DFT results

According to r2SCAN meta-GGA, rhombohedral Ba4 Ca1 Nb2 O12 Sn1 in R-3m has a calculated band gap of 3.90 eV.

According to r2SCAN meta-GGA, rhombohedral Ca1 O12 W6 in R-3 has a shear modulus of 74 GPa and a Young's modulus of 183 GPa.

At the r2SCAN+rVV10 level, the (0 1 1) facet of triclinic Br2 Cl5 Cs1 in P-1 shows a surface energy of 0.16 J/m2.

As measured, Ti2N (I41/amd) has a volume of 12.58 Å³/atom (diffraction). At the r2SCAN meta-GGA level, Ti2N in Fd-3m shows a volume of 12.3 Å³/atom.

At the GGA-PBEsol level, orthorhombic Be1 Ni1 Si1 in Pnma shows a bulk modulus of 175 GPa.

At the the Bethe-Salpeter equation (on r2SCAN's bands, from G0W0's gap) level, orthorhombic Mo1 O3 in Amm2 (gap: G0W0) shows a calculated photon energy of the first bright exciton (counted from G0W0's gap) of 3.53 eV.

At the HSE06 hybrid DFT level, Be4AlPSe4 in Cmc21 shows a calculated least direct gap of 3.84 eV, a calculated band gap with spin-orbit coupling of 3.54 eV, a density of 3.83 g/cm³ and an energy above competing phases of 33 meV/atom.

When KI (Fm-3m) is measured, the volume is 43.78 Å³/atom (diffraction). At the r2SCAN+rVV10 level, NaCl-type KI shows a volume of 43.0 Å³/atom.